DFT results

HSE06 predicts that Ruddlesden-Popper Ba2ZrO4 (space group I4/mmm) has a calculated width of the largest electronic gap close to E_F of 4.622 eV and a calculated E_LUMO − E_HOMO of 4.622 eV.
WC gives monoclinic Sn4Ge4TeSSe6 (space group Pm) (remark: doubtful: the gap is so narrow that the bands may be inverted) a hole effective mass (harmonic mean over directions) of 0.174 m_e.
MACE-MPA-0 (machine-learned potential) predicts that a neutral Al-on-W antisite in WCrFeAl (space group F-43m) (32-atom cell, from the pure elements) has a defect formation enthalpy ΔH_f of -0.32 eV.
PET-OMAD-S (machine-learned potential) gives monoclinic AuBa4PSeS (space group Pm) a volume per atom of 34.3 Å^3/atom.
HSE06 predicts that Cd_i^{×} in rhombohedral InCd3ScO6 (space group R3m) (44-atom simulation cell) has a calculated width of the largest electronic gap close to E_F of 1.223 eV and a calculated E_LUMO − E_HOMO of 0.000 eV.
r2SCAN gives orthorhombic YbCs2Br3Cl (space group Immm) (remark: doubtful) a hole effective mass (harmonic mean over directions) of 2.424 m_e.
HSE06 predicts that the (001) orthorhombic Pt6MnMg5 surface (space group Immm) (12.4-Å-thick slab) has a maximum site-projected spin moment of 4.356 μB.
Measurements on In0.5Ga0.5N (alloy, wurtzite, P63mc) find a band gap of 1.75 eV (film, 295 K, optical absorption). BEEF-vdW gives orthorhombic GaInN2 (space group Pmc21) a calculated minimum direct band gap of 0.603 eV.